First-principles data

| Compound | Space group | Case | Method | Remark | Result | lab value |
|---|---|---|---|---|---|---|
| UAs2O6 | No. 164 | - | GGA-PBEsol | - | volume 12 Å³/atom | - |
| V2TiReS8 | No. 25 | Pmm2 order with 0% unlike pairs | r²SCAN+D3(BJ) | - | density of states within about 0.4 eV of the Fermi level 0.251 states/eV per atom; spin polarisation near the Fermi level -22.38 %; largest spin moment on one atom 0.988 μB; energy relative to the Pmm2 order with 57% unlike pairs -0.073 meV/atom | - |
| ScNbF8 | No. 38 | - | GGA-PBEsol | - | static dielectric constant 13 | - |
| Co5GaAs | No. 123 | - | PET-OMat-S (machine-learned potential) | without LO-TO splitting | highest zone-center phonon 295 cm-1 | - |
| Ge4Sn2STe5 | No. 156 | - | r2SCAN meta-GGA | - | elastic Debye temperature 206.9 K | - |
| Ti6IrCu | No. 139 | - | SCAN+rVV10 | doubtful: it includes the strain energy of another functional's geometry | formation energy -0.4 eV/atom | - |
| UNi2P2 | I4/mmm | +2.25% uniaxial strain along [110], other dimensions held | PBEsol+SOC | - | density of states within about 0.2 eV of the Fermi level 1.355 states/eV per atom; largest spin moment on one atom 1.280 μB; largest orbital moment on one atom, in size 1.545 μB | - |
| Co4CuAg | No. 123 | - | GGA-PBEsol | - | volume 12 Å³/atom | - |
| CdMg7S6Se2 | P3m1 | - | r2SCAN meta-GGA | - | electron effective mass 0.33 m_e | - |
| FeCu2 | Fmmm | - | GGA-PBEsol | not the ground state | volume 11 Å³/atom | - |
| Ba2CaAs2 | Cmc21 | - | PET-OMat-S (machine-learned potential) | - | shear modulus (Hill average) 16.35 GPa; Young's modulus (Hill average) 41.51 GPa; Poisson's ratio (Hill average) 0.270; longitudinal speed of sound in a polycrystal 3.510 km/s; transverse speed of sound in a polycrystal 1.972 km/s; elastic Debye temperature 196.6 K | - |
| MgCu2O3 | No. 59 | - | HSE06 hybrid DFT | - | computed band gap 0.0 eV | band gap = 1.0 eV |
| DyCu2Pb | No. 225 | - | PBEsol+SOC | - | density of states within about 0.2 eV of the Fermi level 1.821 states/eV per atom; largest spin moment on one atom 4.490 μB; largest orbital moment on one atom, in size 3.108 μB | - |
| BaSrSn2H12 | R-3m | - | HSE06 hybrid DFT | - | computed band gap 2.0 eV | - |
| Ti3Ru2Cu | No. 139 | I4/mmm order with 67% unlike pairs | GGA-PBEsol | - | density of states within about 0.4 eV of the Fermi level 0.695 states/eV per atom; energy relative to the P4/mmm order 19.13 meV/atom | - |
| Fe2TlSe2 | No. 139 | - | revTPSS | - | volume 20 Å³/atom | - |
| strontium dibromide (SrBr2) | No. 166 | - | r²SCAN+rVV10 | - | volume 36 Å³/atom | SrBr2 (P4/n): volume = 32.22 Å³/atom (diffraction) |
| CaMn2Sb2 | No. 164 | +3% biaxial strain in the (0001) plane | WC | not the ground state | magnetic moment 1.2 μB/atom | - |
| VAu | P21/m | - | WC | doubtful | mean Fermi velocity 3.191 10⁵ m/s | - |
| IrTeF | No. 156 | - | rev-vdW-DF2 | without LO-TO splitting | highest zone-center phonon 265 cm-1 | - |
| barium digermanide (BaGe2) | No. 164 | - | r2SCAN meta-GGA | - | density of states within about 0.2 eV of the Fermi level 0.096 states/eV per atom | - |
| Mn4Co3Pd | P4/mmm | - | r2SCAN meta-GGA | - | volume 12 Å³/atom | - |
| C22H2F10O2Se3 | P-1 | - | optB86b-vdW | - | computed smallest direct gap 1.555 eV | - |
| Mg4CuGa | No. 97 | +0.8% biaxial strain in the (110) plane | HSE06 hybrid DFT | - | computed band gap 0.0 eV | - |
| C2Cl16Si6 | P-1 | at 1.5 GPa | DFT-LDA | doubtful | electron effective mass 1.19 m_e | - |
| Ti4NiRh | No. 123 | - | SevenNet-0 (machine-learned potential) | - | bulk modulus 172 GPa | - |
| Mo4Al | No. 87 | - | HSE06 hybrid DFT | - | lowest optical phonon at the zone centre (negative if imaginary) 188.6 cm⁻¹ | - |
| S | I4/mmm | at 2 GPa | optPBE-vdW | - | volume 22 Å³/atom | S (Fddd) at ambient pressure: volume = 25.32 Å³/atom (diffraction) |
| ZrCo2Si2 | No. 139 | - | GGA-PBEsol | - | density of states within about 0.4 eV of the Fermi level 0.570 states/eV per atom | - |
| zinc-blende mercury(II) selenide | No. 216 | +3.6% shear strain between [110] and [001] | r2SCAN meta-GGA | - | mean distance to the nearest neighbour 2.681 Å; shortest distance from Hg to its first shell of neighbours 2.681 Å; longest distance from Hg to its first shell of neighbours 2.683 Å | - |
| C3H3BrN2O3 | No. 11 | +0.5% biaxial strain in the (100) plane | HSEsol | - | computed band gap 4.3 eV | - |
| Mg2Zn4Se5S | No. 1 | - | PET-OMat-S (machine-learned potential) | without LO-TO splitting | highest zone-center phonon 320 cm-1 | - |